Simulation summary

1. CS2 (Pnma), at 2 GPa: r2SCAN+D3(BJ)-ATM average volume per atom 22.0 Å³ per atom
2. C4H6Cl10Ge4 (P-1): PET-MAD-S 1.6+D3(BJ) (machine-learned potential) formation energy -0.65 eV per atom
3. Zn2SiSe4 (Fd-3m), on the lattice of Ni2SiSe4: GGA-PBEsol theoretical band gap 0.00 eV
4. NaCl-type YbAs: r2SCAN meta-GGA theoretical band gap 0.00 eV; vs expt.: band gap 0 eV (a metal, no gap)
5. N (C2/m): r2SCAN+D3(BJ) theoretical direct gap E_g,dir 7.904 eV; vs expt.: N2 (Pa-3): optical gap 8.5 eV (film, 6 K, VUV absorption)
6. Mn2LaGeSi (I4mm), +0.5% (001) biaxial strain: AM05 electronic DOS in a window of about ±0.2 eV centered on the Fermi energy 0.635 states/eV per atom, degree of spin polarisation around E_F -13.32 %, highest spin magnetic moment among all atomic sites 1.833 μ_B
7. V8Ti3HfN4 (I4mm): GGA-PBEsol electronic DOS in a window of about ±0.4 eV centered on the Fermi energy 0.810 states/eV per atom
8. Sn8PtNi7 (P-3m1), uniaxially strained by -2.25% along [1-100]: GGA-PBEsol electronic DOS in a window of about ±0.4 eV centered on the Fermi energy 0.454 states/eV per atom, elastic strain energy 3.079 meV/atom, uniaxial tensile stress (negative in compression) -2.594 GPa
9. Cu2Co3 (R-3m): GGA-PBEsol average volume per atom 10.8 Å³ per atom
10. C10H2I2O2S2 (P21/c), at 1.5 GPa: HSE06+D3(BJ) average volume per atom 14.6 Å³ per atom; vs expt.: C10H2I2O2S2 (P21/c) at ambient pressure: volume 16.37 Å³/atom (93 K, diffraction)
11. rhombohedral KNbO3 (R3m): r2SCAN meta-GGA electron effective mass m* 0.79 m₀
12. Ta2Zn2C (R-3m), on the lattice of Ta2Au2C: GGA-PBEsol electronic DOS in a window of about ±0.2 eV centered on the Fermi energy 0.459 states/eV per atom, elastic tensor component C11 208.7 GPa, elastic tensor component C12 85.73 GPa, elastic tensor component C13 55.47 GPa, elastic tensor component C33 160.6 GPa, elastic tensor component C44 5.73 GPa
13. Co2La2MgLiSi4 (C222): r2SCAN+rVV10 (remark: doubtful: the run may have ended in a false, metastable or unconverged electronic or spin state) electronic DOS in a window of about ±0.2 eV centered on the Fermi energy 0.380 states/eV per atom, degree of spin polarisation around E_F -27.81 %, highest spin magnetic moment among all atomic sites 1.715 μ_B
14. La4Ni3PtO10 (P-1), -3% biaxial strain in the (001) plane, other dimensions held: SevenNet-l3i5 (machine-learned potential) elastic strain energy 19.31 meV/atom, average in-plane stress (σ_xx + σ_yy)/2 (tensile > 0) -8.691 GPa
15. MgLi2SnS4 (I-42m): PET-OMAD-S (machine-learned potential) G_VRH 16.35 GPa, aggregate Young's modulus Y (VRH) 43.13 GPa, elastic tensor component C11 56.20 GPa, elastic tensor component C12 38.79 GPa, elastic tensor component C13 30.52 GPa, elastic tensor component C33 48.54 GPa
16. Ti2TaO6 (P312): HSE06 hybrid DFT highest spin magnetic moment among all atomic sites 0.807 μ_B